crystal	space group	system	method	result
Pt8Ag	P-31m	-	r2SCAN meta-GGA	net magnetic moment 0.00 μB per atom
Cs4SrH6	R-3c	-	PBEsol ΔSCF, scaled to measurement	estimated energy of Ce³⁺'s lowest 4f-5d absorption 2.37 eV
Ti$_2$HfN	C2/m, no. 12	(13$\bar{1}$) facet	the study of adsorption in HSE06+D4 (starting from r2SCAN's structures)	adsorption energy of H by HSE06+D4 -1.65 eV; adsorption energy of N by HSE06+D4 -4.67 eV; adsorption energy of H less that of N by HSE06+D4 3.016 eV
Y3Sb	P42/n	-	r2SCAN meta-GGA	formation energy -0.72 eV per atom
Ga$_4$GeSb$_2$Se	I$\bar{4}$2m, no. 121	$\mathrm{S_{i}}$	the study of a defect (r2SCAN, against HSE06's band edges)	defect's formation energy in mid-gap, under the growth that favours it 2.29 eV; interstitial's formation energy in mid-gap, from its element 0.76 eV
Zn$_3$RuSc$_2$	R$\bar{3}$m, no. 166	-	r2SCAN meta-GGA	net magnetic moment 0.00 μB per atom
LaScCu2Si2	P-3m1	-	r2SCAN meta-GGA	calculated band gap 0.00 eV
VTiC	I$\bar{4}$2d, no. 122	$\mathrm{N_{i}}$	r2SCAN meta-GGA	binding energy of one added N atom 2.55 eV; volume that one added N atom takes up 0.2 Å³; change of the cell's net moment with one N atom added 0.00 μB
Tl2TiO3	Pnma	-	HSE06 hybrid DFT	calculated band gap 2.56 eV
RhRu$_2$YB$_2$	Cmmm, no. 65	-	r2SCAN meta-GGA	density 8.81 g/cm³; energy above competing phases 4 meV/atom; cohesive energy 6.37 eV/atom; states at Fermi level 0.52 per eV per atom
Au$_2$AgCa$_2$	Immm, no. 71	-	r2SCAN meta-GGA	net magnetic moment 0.00 μB per atom
Ti$_3$MnSr$_4$O$_{12}$	Im$\bar{3}$m, no. 229	$\mathrm{V_{O}}^{×}$, O-rich	r2SCAN meta-GGA	formation energy 3.48 eV